Calculated properties

In the lab, NbP (tetragonal non-centrosymmetric, I41md) at ambient pressure shows a C11 of 350 GPa (single crystal, 77 K, ultrasound pulse-echo). In the lab, NbP (tetragonal, I41md) at ambient pressure shows a C33 of 280 GPa (1.8 K, ultrasound pulse-echo with density). When NbP (niobium phosphide) [I41md, #109] (at a pressure of 12 GPa) is calculated with PET-OMAD-S (machine-learned potential), the G_Hill is 108.7 GPa, the E_Hill is 281.9 GPa, the elastic stiffness c11 is 362.1 GPa, the elastic stiffness c12 is 207.0 GPa, the elastic stiffness c13 is 166.2 GPa and the elastic stiffness c33 is 296.8 GPa.

When CaZnO2 [I41/amd, #141] is calculated with SevenNet-0 (machine-learned potential), the G_Hill is 48.15 GPa, the E_Hill is 127.3 GPa, the elastic stiffness c11 is 165.7 GPa, the elastic stiffness c12 is 62.49 GPa, the elastic stiffness c13 is 98.60 GPa and the elastic stiffness c33 is 271.8 GPa.

When NaYO2 [R-3m] is calculated with PET-OMAD-S (machine-learned potential), the G_Hill is 47.91 GPa, the E_Hill is 121.0 GPa, the elastic stiffness c11 is 219.5 GPa, the elastic stiffness c12 is 60.77 GPa, the elastic stiffness c13 is 33.56 GPa and the elastic stiffness c33 is 115.3 GPa.

We ran PET-OMAD-S (machine-learned potential) on anti-CdCl2-type Cs2O [R-3m] (at 4.5 GPa) and found that its G_Hill is 7.12 GPa, its E_Hill is 19.86 GPa, its elastic stiffness c11 is 63.16 GPa, its elastic stiffness c12 is 34.93 GPa, its elastic stiffness c13 is 18.33 GPa and its elastic stiffness c33 is 36.07 GPa.

We ran PET-OMAD-S (machine-learned potential) on AgIr3 [Pm-3m] and found that its G_Hill is 113.7 GPa, its E_Hill is 299.4 GPa, its highest phonon frequency at q = 0 for the cell used in the calculation is 209.8 1/cm, its mixing enthalpy (reference states: Ir and Ag, both in space group Fm-3m) is 465.8 meV/atom, its VRH Poisson's ratio is 0.317 and its speed of sound (longitudinal, polycrystalline) is 4.674 km s⁻¹.

We ran PET-OMAD-S (machine-learned potential) on Al3Pt [Pm-3n, #223] and found that its G_Hill is 54.38 GPa, its E_Hill is 142.5 GPa, its elastic stiffness c11 is 196.8 GPa, its elastic stiffness c12 is 89.51 GPa, its elastic stiffness c44 is 54.88 GPa and its VRH Poisson's ratio is 0.310.

Measurements on Zr (P63/mmc) find a shear modulus of 34 GPa (polycrystal), a Young's modulus of 96 GPa (hcp), a C11 of 143.68 GPa (hcp, single crystal, 298 K), a C12 of 72.8 GPa (hcp, single crystal, 298 K), a C13 of 65.3 GPa (single crystal, ultrasonic) and a C33 of 165 GPa (hexagonal, single crystal, 298 K). When α-Zr [P63/mmc] is calculated with PET-OMAD-S (machine-learned potential), the G_Hill is 28.73 GPa, the E_Hill is 77.69 GPa, the elastic stiffness c11 is 122.0 GPa, the elastic stiffness c12 is 66.40 GPa, the elastic stiffness c13 is 64.92 GPa and the elastic stiffness c33 is 155.7 GPa.

We ran PET-OMAD-S (machine-learned potential) on smithsonite (ZnCO3) [R-3c] and found that its G_Hill is 58.07 GPa, its E_Hill is 151.1 GPa, its elastic stiffness c11 is 257.4 GPa, its elastic stiffness c12 is 106.8 GPa, its elastic stiffness c13 is 72.71 GPa and its elastic stiffness c33 is 163.0 GPa.

In the lab, ZnTe (F-43m) shows a shear modulus of 23.5 GPa and a Young's modulus of 61.1 GPa. We ran PET-OMAD-S (machine-learned potential) on hexagonal zinc telluride [P63mc, #186] and found that its G_Hill is 23.25 GPa, its E_Hill is 60.09 GPa, its elastic stiffness c11 is 81.65 GPa, its elastic stiffness c12 is 36.80 GPa, its elastic stiffness c13 is 25.94 GPa and its elastic stiffness c33 is 93.84 GPa.

When MgTi3B8 [P6/mmm, #191] is calculated with DFT (PBEsol), the G_Hill is 234.9 GPa, the E_Hill is 527.7 GPa, the elastic stiffness c11 is 612.4 GPa, the elastic stiffness c12 is 71.04 GPa, the elastic stiffness c13 is 79.76 GPa and the elastic stiffness c33 is 436.8 GPa.

We ran DFT (PBEsol) on ordered InP0.5Sb0.5 [P-4m2, #115] and found that its G_Hill is 24.54 GPa, its E_Hill is 63.75 GPa, its elastic stiffness c11 is 91.10 GPa, its elastic stiffness c12 is 25.77 GPa, its elastic stiffness c13 is 41.42 GPa and its elastic stiffness c33 is 75.73 GPa.

We ran DFT (PBEsol) on cubic lithium sulphide and found that its G_Hill is 33.66 GPa, its E_Hill is 79.89 GPa, its elastic stiffness c11 is 86.08 GPa, its elastic stiffness c12 is 20.70 GPa and its elastic stiffness c44 is 34.33 GPa.

We ran PET-OMat-S (machine-learned potential) on B2NP [P3m1] and found that its G_Hill is 179.3 GPa, its E_Hill is 418.4 GPa, its elastic stiffness c11 is 424.3 GPa, its elastic stiffness c12 is 75.96 GPa, its elastic stiffness c13 is 75.17 GPa and its elastic stiffness c33 is 602.9 GPa.

When HfWCN [P3m1, #156] is calculated with MACE-MPA-0 (machine-learned potential), the G_Hill is 85.10 GPa, the E_Hill is 225.2 GPa, the elastic stiffness c11 is 362.4 GPa, the elastic stiffness c12 is 111.8 GPa, the elastic stiffness c13 is 124.4 GPa and the elastic stiffness c33 is 488.5 GPa.

When zircon-type scandium orthophosphate [I41/amd, #141] is calculated with PET-OMAD-S (machine-learned potential), the G_Hill is 83.61 GPa, the E_Hill is 213.1 GPa, the elastic stiffness c11 is 274.3 GPa, the elastic stiffness c12 is 39.92 GPa, the elastic stiffness c13 is 113.9 GPa and the elastic stiffness c33 is 392.1 GPa.

When BeZnSe2 [R3m, #160] (ε_biax = +1.5% in the (0001) plane) is calculated with DFT (PBEsol), the G_Hill is 36.39 GPa, the E_Hill is 92.05 GPa, the elastic stiffness c11 is 114.7 GPa, the elastic stiffness c12 is 39.02 GPa and the elastic stiffness c13 is 36.02 GPa.

We ran PET-OMAD-S (machine-learned potential) on Zn4TeSe3 [P-43m] and found that its G_Hill is 26.86 GPa, its E_Hill is 69.87 GPa, its highest phonon frequency at q = 0 for the cell used in the calculation is 203.0 1/cm, its ZnSe–ZnTe mixing energy (F-43m endmembers as reference) is 17.40 meV/atom, its VRH Poisson's ratio is 0.300 and its speed of sound (longitudinal, polycrystalline) is 4.148 km s⁻¹.

Experimentally, ScRu (Pm-3m) has a Young's modulus of 155 GPa (B2). We ran PET-OMAD-S (machine-learned potential) on B2 ScRu [Pm-3m, #221] and found that its G_Hill is 48.80 GPa, its E_Hill is 131.3 GPa, its elastic stiffness c11 is 227.2 GPa, its elastic stiffness c12 is 98.07 GPa, its elastic stiffness c44 is 40.43 GPa and its highest phonon frequency at q = 0 for the cell used in the calculation is 270.1 1/cm.

When WMoC [R3m] is calculated with PET-OMat-S (machine-learned potential), the G_Hill is 109.0 GPa, the E_Hill is 289.7 GPa, the elastic stiffness c11 is 437.5 GPa, the elastic stiffness c12 is 164.7 GPa, the elastic stiffness c13 is 214.7 GPa and the elastic stiffness c33 is 482.3 GPa.

When CaMg2Sb2 [P-3m1] is calculated with PET-OMAD-S (machine-learned potential), the G_Hill is 26.56 GPa, the E_Hill is 65.18 GPa, the elastic stiffness c11 is 78.44 GPa, the elastic stiffness c12 is 27.06 GPa, the elastic stiffness c13 is 21.19 GPa and the elastic stiffness c33 is 65.09 GPa.

Experiment gives LiI (Fm-3m) a shear modulus of 10.89 GPa (rock salt, single crystal, 295 K, Hill average of single-crystal constants, ultrasonic pulse), a Young's modulus of 27.45 GPa (NaCl structure, polycrystal, 298 K, Voigt-Reuss-Hill average of single-crystal constants, from single-crystal elastic constants), a C11 of 28.5 GPa (single crystal, 298 K), a C12 of 14 GPa (rock salt, single crystal) and a C44 of 13.5 GPa (300 K). When cubic lithium iodide is calculated with DFT (PBE), the G_Hill is 12.46 GPa, the E_Hill is 30.92 GPa, the elastic stiffness c11 is 33.33 GPa, the elastic stiffness c12 is 13.13 GPa, the elastic stiffness c44 is 14.34 GPa and the highest phonon frequency at q = 0 for the cell used in the calculation is 133.4 1/cm.

When BaFBr (P4/nmm) is measured, the C11 is 71.3 GPa (sound velocities), the C12 is 25 GPa (sound velocities), the C13 is 34.3 GPa (sound velocities) and the C33 is 55.4 GPa (sound velocities). When matlockite-type BaFBr [P4/nmm] is calculated with PET-OMAD-S (machine-learned potential), the G_Hill is 17.28 GPa, the E_Hill is 45.28 GPa, the elastic stiffness c11 is 64.05 GPa, the elastic stiffness c12 is 25.67 GPa, the elastic stiffness c13 is 31.85 GPa and the elastic stiffness c33 is 51.30 GPa.

When TaTiMo [I4mm, #107] is calculated with SevenNet-0 (machine-learned potential), the G_Hill is 31.63 GPa, the E_Hill is 89.96 GPa, the elastic stiffness c11 is 248.2 GPa, the elastic stiffness c12 is 162.3 GPa, the elastic stiffness c13 is 168.1 GPa and the elastic stiffness c33 is 237.4 GPa.

When In2AlP2Sb [P3m1, #156] is calculated with DFT (PBEsol), the G_Hill is 26.83 GPa, the E_Hill is 69.92 GPa, the elastic stiffness c11 is 97.72 GPa, the elastic stiffness c12 is 40.67 GPa, the elastic stiffness c13 is 35.06 GPa and the elastic stiffness c33 is 115.9 GPa.